DFT results

In the lab, GaBO3 (R-3c) shows a volume of 8.53 Å³/atom (100 K, diffraction). calcite-type GaBO₃ [#167] was studied in r2SCAN meta-GGA, where its volume equals 8.6 Å³ per atom.
Within DFT (PBEsol), rutile VO₂ (-1.2% uniaxial strain along [001]) is found to have a magnetic moment of 0.33 μB per atom.
Within LAK, ordered Ba₀.₅Sr₀.₅Hf₀.₅Ti₀.₅O₃ [#216] is found to have an electron effective mass of 0.76 electron masses.
Within MACE-MPA-0 (machine-learned potential), Ge1 Ni1 Pd1 Si1 [#26] is found to have a lowest optical phonon at the zone centre (negative if imaginary) of 104.4 cm⁻¹.
A 2D sheet of ordered SnS₁.₅Se₀.₅ was studied in DFT (PBEsol), where its hole mass (harmonic mean over directions) equals 0.443 m_e.
Within LAK, C1 O1 Sc2 [#166] (remark: doubtful: it includes the strain energy of another functional's geometry) is found to have a formation energy of -2.11 eV per atom.
Within DFT (PBEsol), Cd2SeTe [P-4m2] is found to have a shear modulus (Hill average) of 14.53 GPa, a Young's modulus (Hill average) of 39.46 GPa, an elastic constant C11 of 71.21 GPa, an elastic constant C12 of 28.62 GPa and an elastic constant C13 of 40.49 GPa.
In experiments on In0.5Ga0.5N (alloy, wurtzite, P63mc), the band gap is 1.75 eV (film, 295 K, optical absorption). Within HSE06@PBE, ordered In₀.₅Ga₀.₅N [#156] (-1.2% uniaxial strain along [0001]) is found to have a calculated band gap of 1.42 eV.
Within PET-OMat-S (machine-learned potential), Pd2Pt2SeSTe2 [P3m1] is found to have a volume of 20.2 Å³ per atom.
Within PET-MAD-S 1.6 (machine-learned potential), ordered Mg₀.₅Zn₀.₅O [#115] (+0.5% biaxial strain in the (001) plane) is found to have an energy relative to the unstrained cell of 0.188 meV/atom and a mean in-plane stress, positive in tension of 0.489 GPa.
Within DFT (PBE), Ag1 P2 Ta1 [#166] is found to have a volume of 17.6 Å³ per atom.
Within DFT (PBE), O5 Ti1 W1 [#107] (remark: doubtful) is found to have an electron effective mass of 0.37 electron masses.
Within MS2, Mo3 Nb1 S8 [#25] (+1.5% shear strain between [100] and [001]) is found to have a calculated band gap of 0.00 eV.
Hf2Zr3O10 [R-3m] was studied in SevenNet-l3i5 (machine-learned potential), where its volume equals 11.2 Å³ per atom.
Measurements on PtS2 (P-3m1) find a formation enthalpy of -26.64 kcal/mol (298 K). Within PBE+D3(BJ), PtS2 [P63mc] is found to have a formation energy of -0.45 eV per atom.
Bi1 F1 Sn1 [#187] was studied in r2SCAN meta-GGA, where its density of states within about 0.2 eV of the Fermi level equals 0.433 states/eV per atom and its mean Fermi velocity equals 7.922 10⁵ m/s.
Au1 Sb1 Se2 [#12] was studied in DFT (PBE), where its mean distance from the Se site to its 6 nearest neighbours equals 2.884 Å.
Experimentally, WO3 (P4/ncc) has a volume of 13.74 Å³/atom (diffraction). Within PET-OMAD-S (machine-learned potential), tetragonal WO3 [P4/ncc] is found to have a volume of 13.7 Å³ per atom.
ordered Si₀.₁₂₅Ge₀.₈₇₅ [#215] (-1.6% biaxial strain in the (111) plane) was studied in PET-OMAD-S (machine-learned potential), where its lowest optical phonon at the zone centre (negative if imaginary) equals 68.20 cm⁻¹.
Within HSE06@PBE, Hf2 S8 Sn1 Zr1 [#121] is found to have a calculated smallest direct gap of 2.348 eV.
Within vdW-DF, Au4 Rb1 Tl6 [#187] (remark: doubtful: it includes the strain energy of another functional's geometry) is found to have a formation energy of -0.06 eV per atom.
ordered W₀.₂₅Mo₀.₇₅O₂ [#187] (+1% uniaxial strain along [1-100]) was studied in rev-vdW-DF2, where its volume equals 11.5 Å³ per atom.
Within PET-OMat-S (machine-learned potential), L12 ScIr₃ is found to have a lowest optical phonon at the zone centre (negative if imaginary) of 114.3 cm⁻¹.
Experimentally, Fe1 Gd1 O3 (Pnma) at ambient pressure has a volume of 11.50 Å³/atom (diffraction). Within rigid-ion Morse (force field), Fe1 Gd1 O3 [#221] (at 20 GPa) is found to have a volume of 10.7 Å³ per atom.